Task: estimate the DFT (PBE) result for Sc8AlBN10 (R-3m).
Answer: ρ 4.195 g/cm3, avg. NN distance rNN 2.186 Å, lattice constant a 3.129 Å, c 75.27 Å and average nearest-neighbor distance at the 6-coordinate B site 2.038 Å

Task: estimate the DFT (r2SCAN) result for CSi5 (P3m1).
Answer: ρ 2.519 g/cm3, avg. NN distance rNN 2.129 Å, lattice constant a 3.597 Å, c 8.967 Å and average nearest-neighbor distance at the 4-coordinate C site 2.092 Å

Q: What does DFT (PBE) give for Mn2HgSn (Pmmm) (remark: not the ground state)?
A: The ρ is 9.826 g/cm3, the avg. NN distance rNN is 2.900 Å, the lattice constant a is 3.110 Å, the b is 3.880 Å, the c is 6.011 Å and the average nearest-neighbor distance at the 10-coordinate Sn site is 2.917 Å.

Task: estimate the DFT (PBE) result for Cs2TlVF6 (Fm-3m).
Answer: ρ 5.120 g/cm3, avg. NN distance rNN 2.318 Å, lattice constant a 9.375 Å and average nearest-neighbor distance at the 6-coordinate V site 1.970 Å
As measured, it has a density of 5.38 g/cm³ (elpasolite, powder) and a = 9.234 Å (diffraction).

Task: estimate the DFT (PBEsol) result for ZrWC2 (R-3m).
Answer: ρ 11.00 g/cm3, avg. NN distance rNN 2.218 Å, lattice constant a 3.169 Å, c 15.57 Å and average nearest-neighbor distance at the 6-coordinate Zr site 2.298 Å

Task: estimate the DFT (LDA) result for HfMoV2S8 (P2/m).
Answer: ρ 5.215 g/cm3, avg. NN distance rNN 2.319 Å, lattice constant a 5.988 Å, b 3.216 Å, c 10.46 Å and β (conventional cell) 90.14 degrees

Q: What does DFT (PBE) give for ScGe2TaO6 (Fm-3m)?
A: The ρ is 5.934 g/cm3, the avg. NN distance rNN is 2.158 Å, the lattice constant a is 8.056 Å and the average nearest-neighbor distance at the 12-coordinate Ge site is 2.849 Å.

Q: What does DFT (PBEsol) give for Fe3Co2 (I4/mmm)?
A: The ρ is 8.626 g/cm3, the avg. NN distance rNN is 2.423 Å, the lattice constant a is 2.795 Å, the c is 14.06 Å and the average nearest-neighbor distance at the 14-coordinate Co site is 2.585 Å.